Simulation summary

At the HISS+SOC level, Cd4ZnS4Se in R3m shows a theoretical smallest direct gap of 2.448 eV. At the optB88-vdW level, beta-GaS shows a theoretical smallest direct gap of 1.263 eV. Measurements on GaS (P63/mmc) find a smallest direct gap of 3.05 eV. According to HSE06, In4BAs5 in I-4 has a theoretical smallest direct gap of 0.853 eV and a hole mass (harmonic mean over directions) of 0.117 m_e. At the HSE06 level, Y2MgF8 in C2/m (-1.5% strain applied along the [010] axis) shows a theoretical smallest direct gap of 9.606 eV. According to HSE06, KCsPH in P3m1 has a theoretical smallest direct gap of 1.926 eV. According to HSE06, RhAuSe2 in R-3m has a theoretical smallest direct gap of 2.086 eV. At the HSE06 level, CaAuF5 in P-1 (+0.5% biaxial strain in the (001) plane) shows a theoretical smallest direct gap of 4.594 eV. At the M08-SO level, Cd5Se3Te2 in Imm2 (on the lattice of Hg5Se3Te2) shows a theoretical smallest direct gap of 2.475 eV. Experiment gives CdSe0.6Te0.4 (hexagonal, P63mc) a band gap of 1.55 eV (film, optical absorption).